DFT results

TiFeCoSi (I-4m2) was studied in PET-OMat-S (machine-learned potential), where its atomic volume equals 12 Å3/atom.
In the lab, Fe2CoGa (Fm-3m) shows a volume of 11.99 Å³/atom (diffraction). Within AM05, Fe2CoGa (F-43m) is found to have an atomic volume of 11 Å3/atom.